Compound	Space group	Case	Theory	Remark	Result	lab value
Sr2Ga2TaSbO10	P-1	(110) surface	r²SCAN	-	ionization energy 6.0 eV	-
AgAsS2	#62	-	HSE06+D3	-	theoretical least direct gap 1.98 eV; density 5.01 g/cm³; energy above competing phases 54 meV/atom	AgAsS2 (phase not stated): smallest direct gap = 2.14 eV (293 K, photoconductivity spectral maximum); AgAsS2 (smithite, C2/c): density = 4.88 g/cm³
olivine GeLiO4Sc	-	-	r²SCAN with the gap of HSE06, with independent particles	-	highest principal long-wave refractive index 1.82; energy of the single oscillator that stands for its dispersion 10.6 eV	-
B2Co3	#127	-	r²SCAN	-	density 7.91 g/cm³; energy above competing phases 112 meV/atom; cohesive energy 5.40 eV/atom; states at Fermi level 0.55 per eV per atom	-
NaNi3S3	#176	-	r²SCAN+rVV10, from the Fermi surface	-	mean plasma frequency 2.59 eV	-
Al2GeTe	#122	-	r²SCAN	-	lattice thermal conductivity in its best direction at 300 K by the Boltzmann equation in r2SCAN 22.80 W/(m K); mean lattice thermal conductivity with one isotope of each element at 300 K by the Boltzmann equation in r2SCAN 23.59 W/(m K); share of the heat-carrying phonons' scattering that is by four-phonon collisions at 300 K by the Boltzmann equation in r2SCAN 8.9 %; free path beyond which half of the heat is carried at 300 K by the Boltzmann equation in r2SCAN 362.3 nm; lattice thermal conductivity along a at 300 K by the Boltzmann equation in r2SCAN 22.80 W/(m K); lattice thermal conductivity along b at 300 K by the Boltzmann equation in r2SCAN 22.80 W/(m K)	-
Na2O3Si	#36	-	HSE06	-	theoretical band gap 5.8 eV	-
CdSb2Zn	#19	-	r²SCAN	-	volume 27 Å³ per atom	-
rhombohedral AlBiO3	#161	-	HSE06	-	theoretical band gap 4.1 eV	-
In5Pd2Sc4	#10	-	r²SCAN	-	magnetic moment 0.0 μB per atom	-
AsCd3Cl3	#62	-	r²SCAN+rVV10	-	shear modulus 11 GPa; Young's modulus 29 GPa	-
AlFe7	#229	-	r²SCAN	-	formation energy -0.1 eV per atom	-
Cu2Al2SeS3	C2	-	Boltzmann equation in r²SCAN	-	share of the lattice thermal conductivity that is tunnelling between modes at 300 K by the Boltzmann equation in r2SCAN 1.91 %; ratio of the best direction's lattice thermal conductivity to the worst's at 300 K by the Boltzmann equation in r2SCAN 1.10; lattice thermal conductivity in its worst direction at 300 K by the Boltzmann equation in r2SCAN 5.76 W/(m K); mean width of the phonons, as a share of their frequency, at 300 K by the Boltzmann equation in r2SCAN 2.47 %; mean lattice thermal conductivity in r2SCAN at 300 K 6.08 W/(m K)	-
orthorhombic GaO3Pr	-	-	r²SCAN	-	bulk modulus 183 GPa	-
LiCeF5	I41/a	-	HSE06	-	theoretical least direct gap 4.52 eV; theoretical band gap with spin-orbit coupling 4.32 eV	-
BaCuO6Se2	#15	-	r²SCAN+U	-	volume 17 Å³ per atom	volume = 16.47 Å³/atom (diffraction)
O8SiZr3	#121	-	r²SCANh	-	theoretical band gap 5.5 eV	-
Fe5Pd	#123	-	r²SCAN	the magnetic order is undecided	magnetic moment 2.4 μB per atom	-
HfNTa	#164	spin-orbit: if heavy	the Boltzmann equation for a metal (r²SCAN, scaled by Ziman's formula, with PBEsol's spin-orbit correction)	-	phonon-limited resistivity at 77 K by Ziman's formula in r2SCAN, with any correction for spin-orbit coupling 7.39 μΩ cm	-
CoF6Pt	#148	-	r²SCAN	-	bulk modulus 44 GPa	-
Bi2Pu	#63	-	r²SCAN+rVV10	-	width of the hyperbolic range of photon energy 0.00 eV; chroma C* 3; lightness L* 78; redness a* 1; yellowness b* 3; least plasma energy over polarisations 1.25 eV	-
AgZnGaTe3	Cm	-	HSE06+D3	-	theoretical least direct gap 1.07 eV; theoretical band gap with spin-orbit coupling 0.92 eV; density 6.04 g/cm³; energy above competing phases 18 meV/atom	-
chalcopyrite AgAlS2	#122	-	Boltzmann equation in r²SCAN+rVV10	-	share of the lattice thermal conductivity that is tunnelling between modes in r2SCAN with dispersion forces at 300 K 15.6 %; ratio of the best direction's lattice thermal conductivity to the worst's at 300 K by the Boltzmann equation in r2SCAN 1.13; lattice thermal conductivity in its worst direction at 300 K by the Boltzmann equation in r2SCAN 1.00 W/(m K); mean width of the phonons, as a share of their frequency, in r2SCAN with dispersion forces at 300 K 4.2 %; mean lattice thermal conductivity at 300 K by the Boltzmann equation in r2SCAN 1.09 W/(m K)	-
MgNd2O6Ti	#14	-	r²SCAN	-	shear modulus 92 GPa; Young's modulus 234 GPa	-